DFT results

## hafnium tungsten oxide (HfWO4) (space group Pmn2_1), -1.2% biaxial strain in the (001) plane
LDA results
calculated band-gap energy: 0.00 eV

## Hf3Co3Ge2Si (space group P-6)
RPBE results
remark: doubtful
magnetic moment per atom: 0.07 μB/atom

## CoPtNi2Si4 (space group Pm), -1% biaxial strain in the (010) plane
GFN1-xTB (tight binding) results
remark: doubtful: it relaxed to a cell whose proportions differ from the given one's by over 8%
strain energy Es: 1.161 meV atom⁻¹
average in-plane stress (tensile positive): -1.410 GPa

## mercury cobalt oxide (HgCo5O6) (space group P3m1), at 8 GPa
PBE results
magnetic moment per atom: 1.05 μB/atom

## yttrium scandium indium nitride (Y3Sc4InN8) (space group Pm)
PW91 results
remark: doubtful: it includes the strain energy of another functional's geometry
enthalpy of formation: -1.57 eV per atom

## In5As2Sb3 (space group R3m)
PBEsol results
enthalpy of formation: -0.10 eV per atom

## Sn3Ge3Si2 (space group P3m1), at 6 GPa
r2SCAN results
calculated band-gap energy: 0.00 eV

## KBe2BO3F2 (space group R32)
PBEsol results
direction-averaged hole mass mh (harmonic mean): 2.560 mₑ

## alpha-lithium gallium oxide (space group R-3m), -1% uniaxial strain along [0001]
PET-OMat-S (machine-learned potential) results
volume per atom: 9.1 Å3/atom
observed: unstrained LiGaO2 (Pna21): volume 10.75 Å³/atom (diffraction)

## 2H-gallium(III) arsenide
PBEsol results
remark: without LO-TO splitting
highest phonon wavenumber at q = 0 (without LO–TO splitting): 263 cm-1
observed: GaAs (P63mc): highest zone-centre phonon 267 cm⁻¹ (nanostructure, Raman scattering at room temperature)

## Hg2PF (space group R3m), at 3 GPa
PBE results
volume per atom: 19.7 Å3/atom

## lead strontium zirconium oxide (PbSrZr2O6) (space group Cmmm)
SevenNet-0+D3(BJ) (machine-learned potential) results
remark: without LO-TO splitting
highest phonon wavenumber at q = 0 (without LO–TO splitting): 751 cm-1